Simulation summary

silver thiophosphate (Ag$_{3}$PS$_{4}$) (I$\bar{4}$2m) by TM -> V/N 21.3 Å³ per atom [experimental value: Ag3PS4 (Pmn21): volume = 21.32 Å³/atom (diffraction)]
InB$_{3}$N$_{4}$ (P$\bar{4}$m2) by HSE -> calculated E$_{gap}$ 2.95 eV